TiPt2, (010) slab, ca. 8 Å thick, outermost platinum exchanged for silver; PBEsol+DMFT; largest lasting moment of a d shell in the paramagnet: 0.449 μB; largest instantaneous moment of a d shell: 1.675 μB; mass enhancement of the quasiparticles: 1.257
MoRu2Co in Pmm2, no. 25; HSE06; volume: 12.9 Å³/atom
Ba2CaTcO6 in I4/m; PBEsol+DMFT; largest lasting moment of a d shell in the paramagnet: 0.685 μB; largest instantaneous moment of a d shell: 1.750 μB; mass enhancement of the quasiparticles: 1.558
(001)-oriented t-sodium thioantimonate surface, d_slab = 10.8 Å; LDA; electron affinity: 4.23 eV
PtTe in R-3m, Zn substituting for Pt, 1 in 14; rVV10; density of states within about 0.4 eV of the Fermi level: 0.509 states/eV per atom
(100)-oriented Sr2Cu2CoO2Se2 surface in I4/mmm, no. 139, d_slab = 7.8 Å; PBEsol; surface energy: 0.84 J/m2
TiMoPd in P4/nmm, no. 129; PBEsol; volume: 15.1 Å³/atom
TaSn2SSe5 in Cm, no. 8, V_Se (q = 0) (site 3 of 5), 27-atom cell, chemical potentials of the pure elements; rVV10; formation energy: 0.90 eV
V4WIr5 in P4/mmm, (110) surface, 7.7 Å film; HSE06 (remark: doubtful: it includes the strain energy of another functional's geometry); surface energy: 3.46 J/m2
HfZrCS in P63mc; HSEsol; density of states within about 0.4 eV of the Fermi level: 0.177 states/eV per atom
AsP in P2/m, no. 10, two-dimensional (2D) nanosheet, 2-layer-thick film; optB88-vdW; calculated smallest direct gap: 0.998 eV [measured: bulk P0.5As0.5 (alloy, Cmce): band gap 0.26 eV (absorption edge from polarised infrared reflection)]
GaAlTeSe in P3m1, no. 156, Se_Ga (q = 0) (next to 1 Al and 3 Te), supercell size: 48 atoms; rVV10 (remark: doubtful: the moment doesn't fit the electron count, so bands are partly filled on this k-mesh); calculated gap between filled and empty levels: 0.000 eV
CdHfTiO5 in Cmc21, no. 36; PBEsol; onset of strong absorption (10 per μm): 3.334 eV; reflectance at 589 nm: 16.82 %; refractive index at 589 nm: 2.390; extinction coefficient at 589 nm: 0.000; refractive index at 193 nm: 2.195; extinction coefficient at 193 nm: 1.370
CsS in P-62m, no. 189; HSE06; calculated band gap: 2.59 eV
cobalt(II) fluorosulfate in P-3, no. 147; PBEsol+DMFT; largest lasting moment of a d shell in the paramagnet: 2.876 μB; largest instantaneous moment of a d shell: 2.898 μB
HfTa2Nb5N8 in P1, neutral Nb-on-Ta antisite (site 1 of 2), 32-atom cell, from the pure elements; WC (remark: doubtful: it includes the strain energy of another functional's geometry); formation energy: -0.16 eV
(10-10)-oriented Sc3Ru2Ir surface in P-3m1, no. 164, d_slab = 11.7 Å; PBEsol; work function: 3.79 eV
MnAu5Cu2 in Pbam, no. 55, Cu_Au (q = 0) (site 3 of 3), 32-atom cell, chemical potentials of the pure elements; MACE-MPA-0 (machine-learned potential); formation energy: 0.19 eV
BaVF6 in R-3, no. 148; PBEsol (remark: doubtful: the cell is unstable against strain in DFT); elastic constant C11: 70.28 GPa; elastic constant C12: 51.83 GPa; elastic constant C13: 28.28 GPa; elastic constant C33: 111.4 GPa; elastic constant C44: -2.86 GPa
AlIn5P2As3Sb in Pm, no. 6; PET-OMAD-S (machine-learned potential); volume: 27.2 Å³/atom
Cd6SSe5 in P31m, (10-10) surface, 6.4 Å film; Stillinger-Weber (force field); surface energy: 0.79 J/m2
MnRuCoGa in F-43m, (110) surface, 4.1 Å film; HISS (remark: doubtful: it includes the strain energy of another functional's geometry); surface energy: 1.09 J/m2
HfCrFeAl in F-43m, (110) surface, 6.5 Å film; mBEEF (remark: doubtful); work function: 4.40 eV
K2VFCl4 in P4/mmm, Hf substituting for V, 1 in 4; r2SCAN; density of states within about 0.4 eV of the Fermi level: 0.244 states/eV per atom; spin polarisation near the Fermi level: 100 %; net spin moment of the cell: 7 μB; largest spin moment on one atom: 1.893 μB